DFT results

orthorhombic titanium molybdenum nitride TiMoN (No. 74)
functional: DFT (LDA)
density of electronic states g(E) within roughly 0.2 eV on either side of the Fermi level: 0.606 states/eV per atom

orthorhombic Sc4As3S (No. 65)
functional: DFT (LDA)
volume: 18.7 Å3/atom

rhombohedral silver gallium sulfide AgGaS2 (No. 166)
functional: DFT-PBEsol
volume: 20.0 Å3/atom
experimental value: AgGaS2 (I-42d): volume 21.30 Å³/atom (diffraction)

CoNi3Si8 (Pm-3m), -2.25% uniaxial strain along [110]
functional: SCAN
density of electronic states g(E) within roughly 0.4 eV on either side of the Fermi level: 0.149 states/eV per atom

orthorhombic CdAg2SiS2Se2 (No. 42)
functional: DFT-HSE06
calculated min. direct gap: 1.752 eV

monoclinic intermetallic CsK3Au2Bi2 (No. 6)
functional: AM05
formation energy: -0.37 eV atom⁻¹

tetragonal Al5P4Sb (No. 119)
functional: PET-OMat-S (machine-learned potential)
remark: without LO-TO splitting
highest Γ-point phonon frequency: 439 cm-1

monoclinic ScSb2Se3SBr (No. 8)
functional: DFT-PBEsol
volume: 24.9 Å3/atom

rhombohedral cobalt zinc tin oxide CoZnSn2O6 (No. 146)
functional: DFT-r2SCAN
lowest q = 0 optical phonon frequency ν_opt (minus sign if imaginary): 125.3 cm-1

SrCuInS3 (Cmcm)
functional: DFT-HSE06
volume: 20.9 Å3/atom

CsCl-type AlRu, -1.2% uniaxial strain along [001]
functional: rev-vdW-DF2
ρλ perpendicular to the c-axis: 5.601 10⁻¹⁶ Ω m²
product of resistivity and electron mean free path along the c direction: 5.362 10⁻¹⁶ Ω m²
E(ε) − E(0): 1.465 meV per atom
tension-positive uniaxial stress: -2.930 GPa

OsInO4 (P21/c)
functional: PBEsol+SOC
total magnetic moment per atom: 0.04 μ_B/atom